First-principles data

Q: What does DFT-r2SCAN give for monoclinic GaIn2Te3 (C2/m)?
A: The shortest distance between two atoms is 2.992 Å.

Q: What does DFT-r2SCAN give for substitutional Al on the Y site (site 2 of 2) in rhombohedral Gd3O6Y (R-3) (1 in every 4 substituted)?
A: The net spin moment of the cell is 84 μB and the largest spin moment on one atom is 6.916 μB.

Task: estimate the MACE-MPA-0 (machine-learned potential) result for trigonal AuPdSb2 (P-3m1).
Answer: elastic constant C44 20.66 GPa, Poisson's ratio (Hill average) 0.390, longitudinal speed of sound in a polycrystal 3.358 km/s, transverse speed of sound in a polycrystal 1.427 km/s and elastic Debye temperature 169.4 K

Q: What does vdW-DF-cx give for trirutile O6V2W?
A: The density of states within about 0.4 eV of the Fermi level is 0.511 states/eV per atom, the spin polarisation near the Fermi level is 77.05 % and the largest spin moment on one atom is 1.661 μB.
In the lab, it shows an ordered moment of 0.9 μB (for V, neutron powder diffraction).

Task: estimate the DFT (LDA) result for trigonal AlNi (P-3m1).
Answer: density of states within about 0.4 eV of the Fermi level 1.135 states/eV per atom

Q: What does PBEsol+DMFT give for monoclinic Li2MnScSe4 (P2/m)?
A: The largest lasting moment of a d shell in the paramagnet is 4.020 μB and the largest instantaneous moment of a d shell is 4.132 μB.

Task: estimate the SOGGA result for the (110) face of tetragonal BaIn5Y4 (P4/mmm) (thickness t = 10.7 Å).
Answer: work function 3.31 eV

Q: What does DFT-r2SCAN give for Cd substituting for Sc in delafossite ScCuO2 (R-3m) (1 in 13)?
A: The lattice constant a is 3.225 Å, the lattice constant c is 17.10 Å, the mean distance from the doped site to its 6 nearest neighbours is 2.295 Å and the change in volume per atom is 0.955 %.

Task: estimate the DFT-HSE06 result for the (10-10) face of hexagonal PdZn5 (P-62m) (thickness t = 12.2 Å).
Answer: calculated band gap 0.00 eV

Task: estimate the DFT-r2SCAN result for tetragonal Al3MoTi4 (P4/mmm).
Answer: density of states within about 0.4 eV of the Fermi level 0.773 states/eV per atom

Task: estimate the DFT-r2SCAN result for a neutral missing Zn atom (site 4 of 5) in tetragonal AuY2Zn7 (P-4m2) (supercell size: 30 atoms).
Answer: mean outward shift of the defect site's first shell of neighbours -0.147 Å and largest shift of a host atom 0.159 Å

Q: What does EAM (force field) give for the (110) face of tetragonal Fe2Ni3Pt5 (P4/mmm) (thickness t = 7.6 Å)?
A: The surface energy is 2.56 J/m2.

Task: estimate the DFT-r2SCAN result for a neutral interstitial H atom in trigonal Ag3In6Sr2 (P31m) (supercell size: 33 atoms).
Answer: largest shift of a host atom 0.123 Å

Task: estimate the DFT-r2SCAN result for SrCaSn (F-43m).
Answer: calculated band gap 0.84 eV

Task: estimate the WC result for orthorhombic KLiO (Cmce).
Answer: calculated band gap 2.58 eV

Task: estimate the EAM (force field) result for the (11-20) face of rhombohedral AgCu2Ni (R-3m) (thickness t = 5.2 Å).
Answer: surface energy 1.42 J/m2

Q: What does DFT-HSE06 give for orthorhombic LaO2 (Immm)?
A: The calculated smallest direct gap is 4.498 eV.

Task: estimate the r2SCAN+SOC result for a neutral missing Pd atom (site 2 of 2) in tetragonal Pd3Ti (I4/mmm) (supercell size: 32 atoms).
Answer: density of states within about 0.4 eV of the Fermi level 0.584 states/eV per atom

Q: What does r2SCAN+D3(BJ)-ATM give for a neutral missing Cd atom (site 1 of 2) in monoclinic Cd4Se5Sn (C2/m) (30-atom supercell, referenced to the pure elements) (remark: doubtful: it includes the strain energy of another functional's geometry)?
A: The formation energy is 1.44 eV.

Q: What does MACE-MPA-0 (machine-learned potential) give for tetragonal CoIr3Mg4Sn4 (I-42m)?
A: The bulk modulus is 78 GPa.

Q: What does DFT-PBEsol give for a neutral missing Al atom (4-fold site) in tetragonal AgAl3Y2Zn4 (P-4m2) (30-atom supercell, referenced to the pure elements) (remark: doubtful)?
A: The formation energy is 1.38 eV.

Task: estimate the DFT-r2SCAN result for substitutional Ga on the Si site (8-fold site) in orthorhombic Ni4Si4V3 (Immm) (1 in every 12 substituted).
Answer: density of states within about 0.4 eV of the Fermi level 0.638 states/eV per atom, spin polarisation near the Fermi level 23.33 %, net spin moment of the cell 10.89 μB and largest spin moment on one atom 1.271 μB

Task: estimate the r2SCAN+D3(BJ) result for substitutional N on the O site (next to 2 Al and 1 Ti) in orthorhombic Al4GeO10Ti (Amm2) (1 in every 30 substituted).
Answer: net spin moment of the cell 1 μB and largest spin moment on one atom 0.607 μB

Q: What does DFT-PBEsol give for cubic La7Mg (Fm-3m)?
A: The density of states within about 0.4 eV of the Fermi level is 1.285 states/eV per atom.

Task: estimate the optB88-vdW result for a neutral missing vanadium atom in orthorhombic B2CrV (Amm2) (28-atom supercell, referenced to the pure elements) (remark: doubtful: it includes the strain energy of another functional's geometry).
Answer: formation energy 3.22 eV

Q: What does rVV10 give for rhombohedral ordered Zr0.75Ti0.25Se2 (R-3m)?
A: The density of states within about 0.4 eV of the Fermi level is 0.203 states/eV per atom.

Q: What does DFT-PBEsol give for a neutral Ti vacancy in Zr3Ti3GeSi2 (P31m) (27-atom cell, from the pure elements)?
A: The formation energy is 2.91 eV.

Q: What does r2SCAN+D3(BJ) give for a 2D form of monoclinic NbS8W3 (Pm) (2 layers thick)?
A: The work function is 5.93 eV.

Q: What does MACE-MPA-0 (machine-learned potential) give for hexagonal AuInSc (P-6m2)?
A: The shear modulus (Hill average) is 35.74 GPa, the Young's modulus (Hill average) is 94.52 GPa, the elastic constant C11 is 177.0 GPa, the elastic constant C12 is 110.9 GPa, the elastic constant C13 is 38.32 GPa and the elastic constant C33 is 117.1 GPa.

Task: estimate the rVV10 result for substitutional Nb on the Ta site in 2H-Se2Ta (1 in every 8 substituted) (remark: doubtful: the cells may differ in a second way, such as a distortion that only some of them made, so their differences needn't come from the stated change).
Answer: density of states within about 0.4 eV of the Fermi level 0.674 states/eV per atom

Q: What does DFT-r2SCAN give for a (110)-cut slab of Ir4NiRh4 (thickness ≈ 11 Å, indices referred to the ordered cell, Pd substituted for the outermost Ir)?
A: The density of states within about 0.2 eV of the Fermi level is 1.327 states/eV per atom.

Q: What does rMS-RPBEl give for the (110) face of tetragonal Mo2RuTi2 (I4/mmm) (thickness t = 6.5 Å)?
A: The work function is 4.36 eV.